Calculated properties

| Formula | Symmetry | Method | Enthalpy of formation [eV per atom] | measured |
|---|---|---|---|---|
| Ta$_2$SiTe$_4$ | P-1 | r2SCAN+rVV10 | -0.5 | - |
| NaTi3VO3 | R3m | r2SCAN+rVV10 | -2.1 | - |
| palladium telluride Pd$_3$Te$_4$ | C2/m | r²SCAN | -0.3 | - |
| lanthanum silicide La$_5$Si$_3$ | P6$_3$/mcm | r²SCAN | -0.6 | - |
| indium gallium nitride In$_5$Ga$_2$N$_7$ | P2$_1$ | r²SCAN | -0.2 | - |
| CrTi2N3 | P4/nmm | r²SCAN | -1.6 | - |
| lithium ruthenium hydride Li$_4$RuH$_6$ | P4/mnc | r2SCAN+rVV10 | -0.5 | - |
| Ti$_3$C$_2$O$_2$ | R-3m | r²SCAN | -1.9 | - |
| TaS$_2$ (tantalum(IV) sulfide) | P-6c2 | optB88-vdW | -1.1 | TaS2 (P63/mmc): formation enthalpy -354 kJ/mol (powder, Kubaschewski's thermochemical tables) |
| tungsten iridium carbide W$_4$IrC$_3$ | P-6m2 | r²SCAN | -0.2 | - |
| ordered Ga$_{0.25}$Al$_{0.75}$N | P6$_3$mc | r²SCAN | -1.4 | - |
| Ba$_3$ScNbO$_6$Br | P4/nmm | r2SCAN+rVV10 | -3.2 | - |
| lanthanum lutetium thorium nitride La$_2$LuThN$_4$ | P2/m | r²SCAN | -1.7 | - |
| RuC$_2$O$_2$Cl$_2$ | C2/c | r²SCAN | -0.9 | - |
| Ho-Pt compound HoPt$_3$ | Pm-3m | r²SCAN | -1.1 | - |
| Rb$_2$ClF·2H$_2$O | Pmm2 | r²SCAN | -1.6 | - |
| rubidium sodium copper antimonide Rb$_3$Na$_2$CuSb$_2$ | R-3m | r2SCAN+rVV10 | -0.5 | - |
| Sr3TaAs3O | Pnma | r2SCAN+rVV10 | -1.7 | - |
| lithium bismuth telluride Li$_6$Bi$_7$Te$_{14}$ | P2/m | r2SCAN+rVV10 | -0.5 | - |
| LiGe$_6$(BF$_4$)N$_6$F$_6$ | P2$_1$ | vdW-DF-cx | -1.6 | - |
| Ba$_2$Ca(BO$_3$)$_2$ | C2/m | PBE0 | -3.0 | - |
| IrTa$_7$Nb$_7$ReO$_{40}$ | Cm | r2SCANh | -2.7 | - |
| LiMnP$_3$O$_9$ | P-6c2 | r2SCAN+U | -2.4 | - |
| silver platinum fluoride AgPt$_5$F$_{28}$ | P-1 | r²SCAN | -1.3 | - |
| CuBe3AlO5 | P63mc | PBEsol | -2.5 | - |
| Ca$_6$La$_{14}$Sn$_7$GeO$_{42}$ | R3 | HSE06 | -2.8 | - |
| bismuth copper telluride BiCuTe$_2$ | Pnma | r2SCAN+D4 | -0.1 | BiCuTe2 (phase not stated): formation enthalpy -61.3 kJ/mol (298 K, EMF) |
| Ga$_4$As$_2$O$_9$ | Pbam | HSE06 | -1.7 | - |
| MS2-lithium monoboride | P6$_3$/mmc | r2SCAN+rVV10 | -0.2 | - |
| magnesium zirconium sulfide MgZrS$_2$ | P6$_3$/mmc | r²SCAN | -1.7 | - |
| Lu$_3$TiV$_7$PO$_{24}$ | P1 | HSE06 | -2.7 | - |
| monoclinic beta-molybdic oxide | - | HSE06 | -1.9 | MoO3 (Pnma): formation enthalpy -745.3 kJ/mol, or -1.931 eV/atom (298 K, Kubaschewski thermochemical tables) |